{"compound": "In3GaSe2S2", "space_group": "R3m", "system": "-1.5% biaxial strain in the (0001) plane", "method": "PET-OMat-S+D3(BJ) (machine-learned potential)", "volume per atom [Å^3/atom]": 26}
{"compound": "ferrite (elemental iron)", "method": "DFT-r2SCAN", "net magnetization [μ_B/atom]": 2.6, "expt.": "saturation moment per atom = 2.2 μB (bcc)"}
{"compound": "AlBN2", "space_group": "P-4m2, no. 115", "method": "PET-MAD-S 1.6+D3(BJ) (machine-learned potential)", "volume per atom [Å^3/atom]": 8}
{"compound": "SnSi3O8", "space_group": "Cmmm, no. 65", "method": "DFT-r2SCAN", "harmonic mean of the directional hole effective masses [m₀]": 1.368}
{"compound": "nickel disilicide", "space_group": "I4/mcm, no. 140", "system": "(001) in-plane biaxial strain of +2.4%", "method": "rVV10", "volume per atom [Å^3/atom]": 13, "expt.": "unstrained NiSi2 (Fm-3m): volume = 13.17 Å³/atom (diffraction)"}
{"compound": "Ti3Hf2N5", "space_group": "I4/mmm, no. 139", "method": "LAK", "remark": "doubtful: it includes the strain energy of another functional's geometry", "formation enthalpy [eV atom⁻¹]": -1.8}
{"compound": "NbWS3Se", "space_group": "P3m1, no. 156", "method": "PBE+D3(BJ)", "mass per unit volume [g/cc]": 6.709, "average nearest-neighbor distance [Å]": 2.457, "a [Å]": 3.252, "c [Å]": 12.21, "mean bond length between the Nb site and its 6 nearest neighbours [Å]": 2.509}
{"compound": "HgCdSSe", "space_group": "P3m1, no. 156", "system": "(0001) in-plane biaxial strain of -3%", "method": "DFT-PBEsol", "a [Å]": 4.110, "c [Å]": 7.105, "mass per unit volume [g/cc]": 6.773, "average nearest-neighbor distance [Å]": 2.540, "min. Cd–1NN distance [Å]": 2.511, "longest Cd bond length in the first coordination shell [Å]": 2.596}